Computed values

Formula, Space group, Method, Remark, Result, observed
LaYV2O8, I-4m2, PBEsol, -, shear modulus (Hill average) 41.46 GPa; Young's modulus (Hill average) 112.0 GPa; highest zone-centre vibration of the computed cell 891.9 cm⁻¹; energy of mixing from YVO4 and LaVO4 in the I41/amd structure 15.64 meV/atom; Poisson's ratio (Hill average) 0.351; longitudinal speed of sound in a polycrystal 6.324 km/s, -
monoclinic SnPd₅, #5, PET-OMAD-S (machine-learned potential), -, shear modulus (Hill average) 54.03 GPa; Young's modulus (Hill average) 148.3 GPa; Poisson's ratio (Hill average) 0.373; longitudinal speed of sound in a polycrystal 4.748 km/s; transverse speed of sound in a polycrystal 2.140 km/s; elastic Debye temperature 289.6 K, -
trigonal NaRbTeCl₆, #149, PBEsol, -, shear modulus (Hill average) 3.92 GPa; Young's modulus (Hill average) 10.51 GPa; elastic constant C11 18.68 GPa; elastic constant C12 11.24 GPa; elastic constant C13 8.17 GPa, -
trigonal RhCdTlF₆, #149, PET-MAD-S 1.6 (machine-learned potential), -, shear modulus (Hill average) 9.40 GPa; Young's modulus (Hill average) 25.87 GPa; elastic constant C11 57.76 GPa; elastic constant C12 40.50 GPa; elastic constant C13 25.03 GPa; elastic constant C33 35.18 GPa, -
monoclinic Ba₂In₂O₅ (barium indium oxide), #14, PBEsol, -, shear modulus (Hill average) 10.85 GPa; Young's modulus (Hill average) 30.65 GPa; Poisson's ratio (Hill average) 0.412; longitudinal speed of sound in a polycrystal 3.902 km/s; transverse speed of sound in a polycrystal 1.506 km/s, -
monoclinic Al₂InScN₄, #10, MACE-MPA-0+D3(BJ) (machine-learned potential), -, shear modulus (Hill average) 139.7 GPa; Young's modulus (Hill average) 347.3 GPa; Poisson's ratio (Hill average) 0.243; longitudinal speed of sound in a polycrystal 8.615 km/s; transverse speed of sound in a polycrystal 5.021 km/s; elastic Debye temperature 767.0 K, -
cubic SrTiF₆ (strontium fluorotitanate), #225, PBEsol, -, shear modulus (Hill average) 19.54 GPa; Young's modulus (Hill average) 52.29 GPa; elastic constant C11 141.4 GPa; elastic constant C12 9.90 GPa; elastic constant C44 5.89 GPa, -
tetragonal LaPbO₂Br, #107, PET-OMAD-S (machine-learned potential), -, shear modulus (Hill average) 24.67 GPa; Young's modulus (Hill average) 60.53 GPa; elastic constant C11 99.31 GPa; elastic constant C12 18.38 GPa; elastic constant C13 12.69 GPa; elastic constant C33 58.17 GPa, -
cubic Sn₆SiO₈, #216, PBEsol, -, shear modulus (Hill average) 21.29 GPa; Young's modulus (Hill average) 54.70 GPa; elastic constant C11 61.46 GPa; elastic constant C12 32.79 GPa; elastic constant C44 27.75 GPa, -
CsRbV2N4, F-43m, PBEsol, -, shear modulus (Hill average) 41.03 GPa; Young's modulus (Hill average) 109.7 GPa; highest zone-centre vibration of the computed cell 1053 cm⁻¹; Poisson's ratio (Hill average) 0.337; longitudinal speed of sound in a polycrystal 6.135 km/s; transverse speed of sound in a polycrystal 3.041 km/s, -
tetragonal PdSrSi₃, #107, PET-OMAD-S (machine-learned potential), -, shear modulus (Hill average) 42.79 GPa; Young's modulus (Hill average) 110.8 GPa; elastic constant C11 129.6 GPa; elastic constant C12 72.48 GPa; elastic constant C13 64.79 GPa; elastic constant C33 143.8 GPa, -
tetragonal GaTi₄Si, #97, MACE-MPA-0 (machine-learned potential), -, shear modulus (Hill average) 55.67 GPa; Young's modulus (Hill average) 147.8 GPa; elastic constant C11 213.3 GPa; elastic constant C12 133.5 GPa; elastic constant C13 99.70 GPa; elastic constant C33 202.2 GPa, -
orthorhombic BiScO₄, #65, PBEsol, -, shear modulus (Hill average) 72.24 GPa; Young's modulus (Hill average) 188.2 GPa; Poisson's ratio (Hill average) 0.302; longitudinal speed of sound in a polycrystal 6.117 km/s; transverse speed of sound in a polycrystal 3.256 km/s, -
monoclinic Ti₃NbSi₂Ge₂, #6, SevenNet-0 (machine-learned potential), -, shear modulus (Hill average) 47.26 GPa; Young's modulus (Hill average) 125.5 GPa; Poisson's ratio (Hill average) 0.328; longitudinal speed of sound in a polycrystal 5.633 km/s; transverse speed of sound in a polycrystal 2.851 km/s; elastic Debye temperature 380.5 K, -
trigonal Au₃V₂Nb₂, #156, PET-OMat-S (machine-learned potential), not the ground state, shear modulus (Hill average) 54.47 GPa; Young's modulus (Hill average) 146.2 GPa; highest zone-centre vibration of the computed cell 279.4 cm⁻¹; Poisson's ratio (Hill average) 0.342; longitudinal speed of sound in a polycrystal 4.336 km/s; transverse speed of sound in a polycrystal 2.125 km/s, -
cubic Zr₄BN₃, #221, PET-OMAD-S (machine-learned potential), -, shear modulus (Hill average) 142.0 GPa; Young's modulus (Hill average) 349.3 GPa; elastic constant C11 458.4 GPa; elastic constant C12 94.42 GPa; elastic constant C44 120.2 GPa; Poisson's ratio (Hill average) 0.230, -
ZrHgTe2, R-3m, PET-OMAD-S (machine-learned potential), -, shear modulus (Hill average) 18.12 GPa; Young's modulus (Hill average) 45.37 GPa; elastic constant C11 75.09 GPa; elastic constant C12 19.75 GPa; elastic constant C13 17.70 GPa; elastic constant C33 34.12 GPa, -
triclinic PbPt₁₀Ge, #2, MACE-MPA-0 (machine-learned potential), -, shear modulus (Hill average) 25.86 GPa; Young's modulus (Hill average) 74.17 GPa; Poisson's ratio (Hill average) 0.434; longitudinal speed of sound in a polycrystal 3.437 km/s; transverse speed of sound in a polycrystal 1.174 km/s; elastic Debye temperature 156.3 K, -
tetragonal AgSrGe₃, #107, MACE-MPA-0 (machine-learned potential), -, shear modulus (Hill average) 13.63 GPa; Young's modulus (Hill average) 37.74 GPa; elastic constant C11 64.47 GPa; elastic constant C12 49.33 GPa; elastic constant C13 46.88 GPa; elastic constant C33 77.28 GPa, -
cubic Li₆AsO₅I, #216, SevenNet-l3i5 (machine-learned potential), -, shear modulus (Hill average) 31.02 GPa; Young's modulus (Hill average) 78.02 GPa; elastic constant C11 90.10 GPa; elastic constant C12 35.39 GPa; elastic constant C44 33.74 GPa; Poisson's ratio (Hill average) 0.258, -
tetragonal Pt₆MoMg, #123, PET-OMAD-S (machine-learned potential), -, shear modulus (Hill average) 97.53 GPa; Young's modulus (Hill average) 256.3 GPa; elastic constant C11 330.9 GPa; elastic constant C12 179.7 GPa; elastic constant C13 182.2 GPa; elastic constant C33 316.9 GPa, -
orthorhombic GaIn₃N₂As₂, #35, PET-OMat-S (machine-learned potential), -, shear modulus (Hill average) 30.01 GPa; Young's modulus (Hill average) 79.59 GPa; Poisson's ratio (Hill average) 0.326; Vickers hardness (empirical estimate) 4.532 GPa; longitudinal speed of sound in a polycrystal 4.433 km/s; transverse speed of sound in a polycrystal 2.253 km/s, -
cubic Cd₈Pt₃Cu, #221, PET-OMAD-S (machine-learned potential), -, shear modulus (Hill average) 11.68 GPa; Young's modulus (Hill average) 33.56 GPa; highest zone-centre vibration of the computed cell 168.7 cm⁻¹; energy of mixing from PtCd2 and CuCd2 in the Fm-3m structure 2.102 meV/atom; Poisson's ratio (Hill average) 0.436; longitudinal speed of sound in a polycrystal 3.172 km/s, -
monoclinic AuAg₂Rb₃Cl₆, #12, PBEsol, -, shear modulus (Hill average) 1.12 GPa; Young's modulus (Hill average) 3.25 GPa; Poisson's ratio (Hill average) 0.443; longitudinal speed of sound in a polycrystal 1.940 km/s; transverse speed of sound in a polycrystal 0.620 km/s, -
trigonal V₂Zr₄C₃, #157, SevenNet-l3i5 (machine-learned potential), doubtful: the cell is unstable against strain in DFT, shear modulus (Hill average) 56.11 GPa; Young's modulus (Hill average) 147.6 GPa; elastic constant C11 261.3 GPa; elastic constant C12 99.92 GPa; elastic constant C13 84.17 GPa; elastic constant C33 171.0 GPa, -
monoclinic La₃KCs₂Se₆, #12, PBEsol, -, shear modulus (Hill average) 18.66 GPa; Young's modulus (Hill average) 47.41 GPa; highest zone-centre vibration of the computed cell 162.6 cm⁻¹; Poisson's ratio (Hill average) 0.270; longitudinal speed of sound in a polycrystal 3.490 km/s; transverse speed of sound in a polycrystal 1.958 km/s, -
zinc-blende BP, F-43m, PET-OMAD-S (machine-learned potential), -, shear modulus (Hill average) 133.6 GPa; Young's modulus (Hill average) 313.4 GPa; elastic constant C11 300.2 GPa; elastic constant C12 89.27 GPa; elastic constant C44 156.6 GPa; Poisson's ratio (Hill average) 0.173, "shear modulus 136 GPa, Young's modulus 362 GPa (polycrystal, nanoindentation), C11 354 GPa (single crystal, picosecond interferometry at room temperature), C12 100 GPa (293 K), C44 190 GPa (single crystal, picosecond interferometry at room temperature), Poisson's ratio 0.19"
LaRhF6, R-3, PBEsol, -, shear modulus (Hill average) 11.41 GPa; Young's modulus (Hill average) 18.03 GPa; elastic constant C11 18.41 GPa; elastic constant C12 -14.02 GPa; elastic constant C13 4.52 GPa, -
tetragonal Cu₂In₄Ni, #139, SevenNet-0 (machine-learned potential), -, shear modulus (Hill average) 14.64 GPa; Young's modulus (Hill average) 41.61 GPa; elastic constant C11 97.24 GPa; elastic constant C12 81.46 GPa; elastic constant C13 81.51 GPa; elastic constant C33 106.6 GPa, -
cubic PtZnSb, #216, PET-MAD-S 1.6 (machine-learned potential), -, shear modulus (Hill average) 21.63 GPa; Young's modulus (Hill average) 60.53 GPa; elastic constant C11 120.0 GPa; elastic constant C12 90.64 GPa; elastic constant C44 28.02 GPa; Poisson's ratio (Hill average) 0.400, -
monoclinic AsSI (arsenic sulfoiodide), #11, PBEsol+D3(BJ), doubtful: the cell is unstable against strain in DFT, shear modulus (Hill average) 10.25 GPa; Young's modulus (Hill average) 27.33 GPa; Poisson's ratio (Hill average) 0.333, -
monoclinic MgSrPO₄F, #15, PBEsol, -, shear modulus (Hill average) 44.89 GPa; Young's modulus (Hill average) 116.2 GPa; Poisson's ratio (Hill average) 0.294; longitudinal speed of sound in a polycrystal 6.319 km/s; transverse speed of sound in a polycrystal 3.413 km/s, -